Formula  Space group  System  observed  Functional  Result
NbVN2  P3m1  +2% uniaxial strain along [1-100]  -  DFT-PBE  volume per atom 12.0 Å³/atom
NbP  I41md  +1.5% biaxial strain in the (100) plane  unstrained NbP (non-centrosymmetric tetragonal, I41md): band gap 0 eV (metallic, no gap)  hybrid DFT (HSE06)  calculated VBM–CBM gap 0.00 eV
KNbO3  C2/m  -  -  HSE06@PBE  calculated min. direct gap 5.824 eV
C2SiTi  #186  +1.5% [0001] uniaxial strain  -  DFT-PBE  frequency of the lowest Γ-point optical mode (negative values denote imaginary frequencies) 77.20 cm⁻¹
Li8S3O  Pm-3m  +0.75% biaxial strain in the (001) plane  -  PET-OMAD-S (machine-learned potential)  volume per atom 13.3 Å³/atom
K4P2Zn  #20  (001)-plane biaxial strain: +4.5%  -  RPBE  electron effective mass 0.26 m_0
Zr4AlIn  P-6m2  -  -  DFT-PBEsol  theoretical density 6.729 g cm⁻³; avg. NN distance r_NN 2.858 Å; unit-cell edge length a 4.940 Å; lattice parameter c 5.917 Å; mean distance between the indium site and the 11 closest atoms 3.080 Å
BCu2GaSi2  #187  -  -  PET-OMAD-S (machine-learned potential)  volume per atom 13.6 Å³/atom